{"formula": "IrO2", "sg": "P42/mnm", "case": "-1% biaxial strain in the (110) plane", "observed": "unstrained IrO2 (P42/mnm): volume = 10.68 Å³/atom (diffraction)", "xc": "PBEsol", "volume [Å³ per atom]": 10.5}
{"formula": "trigonal AlBNP", "sg": "P3m1", "case": "(0001) plane strained biaxially by -2%", "xc": "PBEsol", "remark": "without LO-TO splitting", "top optical phonon [cm⁻¹]": 873}
{"formula": "monoclinic ZnAl6SiN8", "sg": "Pm", "case": "(010) plane strained biaxially by -0.75%", "xc": "PBE", "calculated smallest direct gap [eV]": 3.843}
{"formula": "Ga3AlSb4", "sg": "Pmm2", "xc": "PBEsol", "volume [Å³ per atom]": 28.8}
{"formula": "monoclinic ordered Ge0.5Sn2.5N4", "sg": "Pm", "xc": "PET-MAD-S 1.6 (machine-learned potential)", "volume [Å³ per atom]": 15.9}
{"formula": "rhombohedral IrCu2Al", "sg": "R3m", "case": "pressure: 7.5 GPa", "xc": "r2SCAN+rVV10", "density of states within about 0.2 eV of the Fermi level [states/eV per atom]": 0.415}
{"formula": "orthorhombic ScZrVMn", "sg": "Pmmm", "case": "sheared by +4.5% between the [100] and [010] axes", "xc": "PBE", "remark": "not the ground state", "net moment [μB per atom]": 1.21}
{"formula": "sinoite (disilicon dinitride oxide)", "case": "uniaxial [010] strain of +2%", "observed": "unstrained Si2N2O (Cmc21): refractive index = 1.74 (at 589 nm, least principal value)", "xc": "PBE", "lowest optical phonon at the zone centre (negative if imaginary) [cm⁻¹]": 167.2, "mean electronic relative permittivity": 3.361, "long-wavelength refractive index (mean over directions)": 1.833}
{"formula": "orthorhombic ordered Sn0.5Ge0.5O2", "sg": "Cmmm", "case": "uniaxial [010] strain of +1.5%", "xc": "PBE", "lattice constant a [Å]": 6.543, "lattice constant b [Å]": 6.745, "lattice constant c [Å]": 3.073, "density [g/cm³]": 6.253, "mean distance to the nearest neighbour [Å]": 1.956, "shortest distance from O to its first shell of neighbours [Å]": 1.917}
{"formula": "monoclinic TaNbO5", "sg": "P21/m", "xc": "PBE", "volume [Å³ per atom]": 14.2}
{"formula": "orthorhombic Mg2CrMoO8", "sg": "Amm2", "case": "uniaxial [100] strain of -1.5%", "xc": "LDA+U", "energy relative to the unstrained cell [meV/atom]": 0.730, "uniaxial stress, positive in tension [GPa]": -1.299}
{"formula": "trigonal ordered Ge0.5Si0.5O2", "sg": "P-3m1", "case": "pressure: 6 GPa", "xc": "PBE", "remark": "doubtful", "hole mass (harmonic mean over directions) [m_e]": 1.931}
{"formula": "orthorhombic Pd2Au", "sg": "Immm", "case": "sheared by +4.5% between the [100] and [010] axes", "xc": "LDA", "density of states within about 0.2 eV of the Fermi level [states/eV per atom]": 1.321}
{"formula": "monoclinic ScInSiGeO7", "sg": "C2", "case": "C2 ordering, 100% unlike pairs", "xc": "PBE", "energy relative to the P1 order [meV/atom]": 0.651}
{"formula": "tetragonal ordered SnSe0.2Te0.8", "sg": "I4/mmm", "case": "constrained to the Pb5SeTe4 lattice", "xc": "PBEsol", "remark": "doubtful: the gap is so narrow that the bands may be crossed or inverted", "calculated smallest direct gap [eV]": 0.070}
{"formula": "trigonal Hg2Zn2Se2TeS", "sg": "P3m1", "xc": "PBEsol", "energy of formation [eV per atom]": -0.36}